DFT results

| crystal | symmetry | system | functional | remark | result | observed |
|---|---|---|---|---|---|---|
| BaSrPdO2Se | I4/mmm | - | GGA-PBEsol | - | N(E) within ~0.4 eV of E$_F$ 0.658 states/eV per atom; polycrystalline shear modulus in the Voigt-Reuss-Hill approximation 31.96 GPa; Young's modulus (Voigt–Reuss–Hill average) 83.55 GPa; elastic tensor component C$_{11}$ 151.2 GPa; elastic tensor component C$_{12}$ 71.09 GPa; elastic tensor component C$_{13}$ 41.88 GPa | - |
| TlScSSe | P$\bar{6}$m2, no. 187 | - | SevenNet-l3i5 (machine-learned potential) | - | E$_{form}$ -1.32 eV/atom | - |
| BaAg$_2$ intermetallic | P6/mmm, no. 191 | - | GGA-PBEsol | without LO-TO splitting | top zone-centre optical mode 136 1/cm | - |
| β-silicon nitride | - | - | DD-r2SCANH | - | computed E$_g$^dir 7.218 eV | Si3N4 (cubic spinel, Fd-3m): band gap = 4.8 eV (powder, soft X-ray absorption and emission spectroscopy) |
| TiPtS2Se2 | P-3m1 | - | rVV10 | - | lowest Γ-point phonon frequency excluding acoustic modes (imaginary reported as negative) 32.52 1/cm | - |
| W2AlSi3 | P4mm | - | r2SCAN meta-GGA | - | E$_{form}$ -0.27 eV/atom | - |
| WRu$_3$AlGa intermetallic | I4/mmm, no. 139 | - | optB88-vdW | - | N(E) within ~0.4 eV of E$_F$ 0.547 states/eV per atom | - |
| NiAuSn intermetallic | I4/mmm, no. 139 | uniaxial ε_[100] = +1.5%, ε$_⊥$ = 0 | GGA-PBEsol | - | N(E) within ~0.2 eV of E$_F$ 0.676 states/eV per atom; energy relative to the unstrained structure 2.010 meV atom⁻¹; tension-positive uniaxial stress 2.428 GPa | - |
| HgZn5S4Te2 | Cm | - | GGA-PBEsol | - | lowest Γ-point phonon frequency excluding acoustic modes (imaginary reported as negative) 34.22 1/cm | - |
| ScSbSe | I4/mmm, no. 139 | same cell size and shape as ScAsSe | GGA-PBEsol | - | computed VBM–CBM gap 0.00 eV | - |
| HgPbSeTe | P3m1, no. 156 | same cell size and shape as CdHgSeTe | r2SCAN meta-GGA | - | average nearest-neighbor distance ⟨d$_{NN}$⟩ 2.760 angstrom; ⟨d$_{NN}$⟩ (Pb site, 4-fold coordination) 2.943 angstrom | - |
| GaAl5N6 | P31m | - | DFT-LDA | doubtful: it includes the strain energy of another functional's geometry | E$_{form}$ -1.53 eV/atom | - |